Formula	Space group	System	Functional	Volume [Å^3/atom]	expt.
AlAg	Cmmm	-	DFT-PBEsol	16.5	AlAg (R-3m): volume = 17.18 Å³/atom (diffraction)
yttrium antimonide (YSb)	F-43m	-	DFT-PBEsol	40.4	YSb (Fm-3m): volume = 29.28 Å³/atom (diffraction)
lead (Pb)	I41/amd	-	DFT-PBEsol	31.1	Pb (Fm-3m): volume = 30.32 Å³/atom (diffraction)
zinc metastannate (ZnSnO3)	R3c	+1% isotropic strain within the (0001) plane	PET-OMAD-S (machine-learned potential)	11.4	-